Task: estimate the HSE06 result for Al1 As4 In6 Sb3 in R3m.
Answer: calculated gap between filled and empty levels 0.040 eV

Task: estimate the PBEsol result for the (010) surface of Bi1 Sc1 Se3 in P21/m (film 5.9 angstroms in thickness).
Answer: ionization energy 4.90 eV

Task: estimate the r2SCAN result for the neutral Ba vacancy (V_Ba) in Ba1 Ga2 Mg3 in P-1 (36-atom cell, chemical potentials of the pure elements).
Answer: defect formation energy 3.33 eV

Task: estimate the LDA result for a sheet of GaS in C2/m (3 layers).
Answer: ionization energy 5.94 eV
When GaS (P63/mmc) is measured, the ionisation energy is 6.5 eV (ultraviolet photoemission in ultrahigh vacuum).

Q: What does r²SCAN+rVV10 give for Ca2MgAg3 in P-3m1?
A: The density of states within about 0.4 eV of the Fermi level is 0.481 states/eV per atom.

Task: estimate the r²SCAN+D3(BJ) result for a 2D slab of Mo1 S5 Se1 Ta2 in Cm (1L).
Answer: density of states within about 0.2 eV of the Fermi level 0.591 states/eV per atom

Task: estimate the HSE06 result for a (11-20) film of Hf4InC2Sb (about 8 Å thick (on the ordered crystal's own axes), with Bi for the outermost Sb).
Answer: density of states within about 0.2 eV of the Fermi level 0.404 states/eV per atom

Q: What does PBEsol give for Zn substituting for Si (Zn_Si) in Pd1 Ru1 Si2 Y1 in I-4m2 (site fraction 1/10)?
A: The substitution energy is 1.43 eV.

Q: What does PBEsol give for Hf2 N4 Nb1 Ti1 in I-4m2 (remark: without LO-TO splitting)?
A: The top optical phonon is 577 cm-1.

Task: estimate the r2SCAN result for Ta substituting for Al in MgAl2O4 in Cmcm (1 in 12).
Answer: net spin moment of the cell 2 μB

Q: What does WC give for a neutral Zn-on-Cd antisite defect (Zn_Cd) (site 1 of 5) in Cd5 Mg2 S8 Zn1 in Cm (32 atoms per supercell)?
A: The calculated widest gap near the Fermi level is 1.720 eV and the calculated gap between filled and empty levels is 1.720 eV.

Task: estimate the r²SCAN+rVV10 result for Sb substituting for S (Sb_S) (site 1 of 2) in a sheet of Br2 S2 Zr1 (25% Sb doping) (remark: doubtful).
Answer: ionization energy 5.68 eV